DFT results

According to PBEsol, In1 N2 Sc1 (#166) (+0.75% biaxial strain in the (0001) plane) has a volume per atom of 12.0 Å³ per atom.
According to MS1, NaRuF6 (R-3) (-0.5% biaxial strain in the (0001) plane) has a volume per atom of 15.4 Å³ per atom.
At the HSE06+D3 level, beryllium selenide (#129) shows a volume per atom of 18.7 Å³ per atom.
According to HSE06, Cu1 In2 Li1 Se4 (#121) has a volume per atom of 25.5 Å³ per atom.
At the r²SCAN level, Cu2 Hf1 Pt1 (#123) shows a volume per atom of 15.0 Å³ per atom.
According to PET-OMAD-S (machine-learned potential), Cs4 Cu4 Se1 Te3 (#8) (-1.5% uniaxial strain along [100]) has a volume per atom of 38.8 Å³ per atom.
According to LDA, Cu1 F6 Te1 (#225) has a volume per atom of 16.3 Å³ per atom.
At the r²SCAN level, Pb4CdSTe4 (R-3m) shows a volume per atom of 31.7 Å³ per atom.
At the r2SCAN-L level, Cu2 Mo1 Ni1 (#99) shows a volume per atom of 12.5 Å³ per atom.
At the PBEsol level, Cs4 Sb2 Zn1 (#166) shows a volume per atom of 50.8 Å³ per atom.
At the r2SCAN+rVV10 level, YOs2P2 (I4/mmm) shows a volume per atom of 15.7 Å³ per atom.
At the rVV10 level, Al1 Sb1 Se3 (#160) shows a volume per atom of 25.0 Å³ per atom.
According to LDA, monoclinic silicon arsenide (#12) (at 6 GPa) has a volume per atom of 19.0 Å³ per atom.
According to TM, ZnTiIrGa (F-43m) has a volume per atom of 14.2 Å³ per atom.
At the r2SCAN+D3(BJ)-ATM level, Cu2InGaSe4 (I-4) (+2% uniaxial strain along [110]) shows a volume per atom of 23.1 Å³ per atom.
According to MACE-MPA-0 (machine-learned potential), LiNbO3-type zinc metastannate (#161) has a volume per atom of 11.7 Å³ per atom.
According to HSEsol, Cu2GeSSe2 (Imm2) has a volume per atom of 19.9 Å³ per atom.
According to HSE06, Ga4AsPSb2 (I-4) (+1.5% uniaxial strain along [100]) has a volume per atom of 25.2 Å³ per atom.
At the MACE-MPA-0 (machine-learned potential) level, Cu2 K3 Rb1 Sb2 (#6) shows a volume per atom of 33.9 Å³ per atom.
As measured, RbMgCl3 (P63/mmc) has a volume of 25.54 Å³/atom (diffraction). At the r²SCAN level, RbMgCl3 (Pm-3m) shows a volume per atom of 25.1 Å³ per atom.
According to HSEsol, CaYAu2Zn2 (C2/m) has a volume per atom of 21.2 Å³ per atom.
According to r²SCAN, Ba2 Ga4 Se5 Te3 (#6) has a volume per atom of 31.9 Å³ per atom.
At the HSE06 level, Cu1 Ni1 Zr4 (#123) shows a volume per atom of 19.0 Å³ per atom.
According to MACE-MPA-0 (machine-learned potential), Cs3KAuCl3 (P4/mmm) has a volume per atom of 42.4 Å³ per atom.
As measured, ZrSi (Pnma) has a volume of 17.41 Å³/atom (diffraction). At the PET-MAD-S 1.6 (machine-learned potential) level, alpha-zirconium monosilicide (#62) shows a volume per atom of 17.7 Å³ per atom.
When unstrained Mg2Si (Fm-3m) is measured, the volume is 21.22 Å³/atom (diffraction). According to LDA, Mg2Si (Fm-3m) (+1.2% uniaxial strain along [001]) has a volume per atom of 20.9 Å³ per atom.
Measurements on InBi (P4/nmm) find a volume of 29.88 Å³/atom (diffraction). According to PET-OMat-S (machine-learned potential), zinc-blende indium bismuthide has a volume per atom of 40.4 Å³ per atom.
At the r²SCAN level, As1 Te1 Y2 (#166) shows a volume per atom of 27.0 Å³ per atom.
According to PET-MAD-S 1.6 (machine-learned potential), FrPtH2 (Cmcm) has a volume per atom of 24.4 Å³ per atom.
At the r²SCAN level, Al1 Ga2 N1 P2 (#119) (+3% uniaxial strain along [001]) shows a volume per atom of 17.2 Å³ per atom.
At the SevenNet-l3i5 (machine-learned potential) level, As4 Ni1 Pt1 (#14) shows a volume per atom of 17.4 Å³ per atom.
At the r²SCAN level, Mg1 S3 Zn2 (#36) shows a volume per atom of 20.6 Å³ per atom.